First-principles data

LDA gives AgCu2Al3 [P2/m] a volume of 14 Å³/atom.
PBE+D3(BJ) predicts that W2TiMoSe8 [Pmm2] (at 1.5 GPa) has a volume of 19 Å³/atom.
PBE gives Zr3Si3N8 [R-3m] a volume of 11 Å³/atom.
SevenNet-l3i5 (machine-learned potential) predicts that ordered Hf0.75Zr0.25O2 [Pmm2] (uniaxial [010] strain of +1%) has a volume of 11 Å³/atom.
LDA predicts that Al2CoNi [P4/mmm] has a volume of 11 Å³/atom.
PET-MAD-S 1.6 (machine-learned potential) gives Be2Zn3S4Se [R3m] (uniaxial [11-20] strain of +0.8%) a volume of 18 Å³/atom.
LDA predicts that InGa3Al2N6 [Cm] (-1.5% biaxial strain parallel to (001)) has a volume of 11 Å³/atom.
PET-MAD-S 1.6+D3(BJ) (machine-learned potential) predicts that cesium silver antimony chloride (Cs2AgSbCl6) [P4/mmm] (P4/mmm ordered phase, 67% dissimilar pairs) has a volume of 30 Å³/atom. In the lab, Cs2AgSbCl6 (Fm-3m) shows a volume of 30.32 Å³/atom (213 K, diffraction).
PET-OMat-S (machine-learned potential) gives ordered Ge2.5Si0.5N4 [I-4] a volume of 11 Å³/atom.
LDA predicts that Sr2CaTi3O9 [Cmmm] (-2% uniaxial strain along [010]) has a volume of 11 Å³/atom.
r2SCAN gives AlCd2InO5 [P63/mmc] a volume of 14 Å³/atom.
r2SCAN gives Ag4CuNiSn2 [Pmm2] a volume of 17 Å³/atom.
PBE gives InGaCdO4 [R3m] a volume of 13 Å³/atom.
MACE-MPA-0 (machine-learned potential) gives spinel cadmium aluminate [Fd-3m] (uniaxial [001] strain of +1.6%) a volume of 11 Å³/atom.
MACE-MPA-0 (machine-learned potential) gives MnFe2Co2 [Fmmm] (+2.25% biaxial strain in the (001) plane) (remark: doubtful: it relaxed to a cell whose proportions differ from the given one's by over 8%) a volume of 12 Å³/atom.
PBEsol gives CrMoN2 [P4/mmm] a volume of 9 Å³/atom.
SevenNet-l3i5 (machine-learned potential) predicts that Sn2Si2SO7 [Cm] has a volume of 14 Å³/atom.
PBEsol predicts that Al2GaN3 [P3m1] has a volume of 11 Å³/atom.
SevenNet-0 (machine-learned potential) predicts that AuInO2 [P63/mmc] has a volume of 15 Å³/atom.
PET-OMat-S (machine-learned potential) gives ordered Cd0.5Hg0.5O [P4/mmm] (+3% biaxial strain parallel to (001)) a volume of 15 Å³/atom. Experimentally, unstrained Cd0.5Hg0.5O (C2/m) has a volume of 15.04 Å³/atom (diffraction).
PBEsol predicts that HfWO4 [Pc] has a volume of 11 Å³/atom.
PW91 predicts that fluorite-type CoSi2 [Fm-3m] has a volume of 13 Å³/atom. Experiment gives CoSi2 (Fm-3m) a volume of 12.87 Å³/atom (diffraction).
PBEsol gives PtNiGe [P63/mmc] a volume of 13 Å³/atom.
vdW-DF-cx predicts that SrCd [Pm-3m] has a volume of 31 Å³/atom. Experiment gives it a volume of 32.07 Å³/atom (diffraction).
MACE-MPA-0 (machine-learned potential) predicts that TiSn2PtSe8 [C2/m] has a volume of 26 Å³/atom.
r2SCAN gives ordered Mg0.5Zn0.5O [R-3m] (uniaxial [0001] strain of -0.75%) a volume of 9 Å³/atom.
PET-OMat-S (machine-learned potential) gives Ba2MnFeO6 [P4/mmm] a volume of 13 Å³/atom.
PET-MAD-S 1.6 (machine-learned potential) predicts that Na4B2O5 [C2/c] (+1% biaxial strain parallel to (100)) has a volume of 11 Å³/atom. Experiment gives unstrained Na4B2O5 (C2/c) a volume of 11.42 Å³/atom (diffraction).
PBE+D3(BJ) gives NbMo2ReS8 [P-6m2] (-1.5% biaxial strain parallel to (0001)) a volume of 17 Å³/atom.
MS2 predicts that ordered ZnS0.5Se0.5 [P-4m2] has a volume of 21 Å³/atom.
MACE-MPA-0 (machine-learned potential) gives YSc2GaN4 [C2/m] (uniaxial [001] strain of -1.2%) a volume of 12 Å³/atom.
MACE-MPA-0 (machine-learned potential) gives rock-salt scandium monoselenide (uniaxial [111] strain of +1.6%) a volume of 20 Å³/atom. Experimentally, unstrained ScSe (Fm-3m) has a volume of 20.09 Å³/atom (diffraction).